Formula  Space group  System  Theory  Remark  Result  measured
rhombohedral In2Ga2AlSb5  R3m  -  rev-vdW-DF2  doubtful: it includes the strain energy of another functional's geometry  E_f -0.08 eV per atom  -
orthorhombic GaSc6AlN8  Pmm2  -  PBE  -  E_f -1.53 eV per atom  -
GaTe  -  sheet  PBEsol  -  ionisation energy 5.32 eV  -
tetragonal TiPb3O6  P4/mmm  -  SevenNet-l3i5 (machine-learned potential)  -  E_f -1.51 eV per atom  -
tetragonal Pb2ZrTiO6  P4/mmm  -  r²SCAN+rVV10  -  hole effective mass (harmonic mean over directions) 0.462 m_0  -
Al4N2PAs  Imm2  -  PBE+D3(BJ)  -  theoretical band-gap energy 0.00 eV  -
MnSO4  Cmcm  -  PBEsol  -  magnetic moment 0.83 Bohr magnetons per atom  -
Pd3Bi2AlI2  I-4m2  at 1.5 GPa  PBE+D3(BJ)  -  volume 23.8 A^3/atom  -
Sn3BiSb5Te12  -  two-dimensional (2D) nanosheet  r²SCAN+rVV10  -  theoretical minimum direct band gap 0.903 eV  -
orthorhombic VRuO4  Cmmm  -1.2% [001] uniaxial strain  CHGNet 0.3.0 (machine-learned potential)  doubtful: it relaxed to a cell whose proportions differ from the given one's by over 8%  volume 10.6 A^3/atom  -
rhombohedral KLuS2  R-3m  -  PBE  -  volume 25.2 A^3/atom  volume 24.61 Å³/atom (301 K, diffraction)
PbGe3Se4  Cm  -  PET-OMat-S (machine-learned potential)  -  volume 25.9 A^3/atom  -
Pb2TiSnO6  P4/mmm  -  PBEsol  -  theoretical minimum direct band gap 1.683 eV  -
monoclinic Sc2InN3  C2/m  C2/m chemical order, 44% hetero-pairs  PBEsol  -  volume 11.7 A^3/atom  -
SiO2  P6222  +1% uniaxial strain along [0001], other dimensions held  PBE  without LO-TO splitting  highest phonon wavenumber at q = 0 (without LO–TO splitting) 1152 1/cm  unstrained SiO2 (rutile (stishovite), P42/mnm): highest zone-centre phonon 967 cm⁻¹ (Raman scattering)
GaYN2  P-4m2  -  PET-OMat-S (machine-learned potential)  -  minimum optical phonon frequency ω_min at the Γ point (imaginary modes negative) 160.9 1/cm  -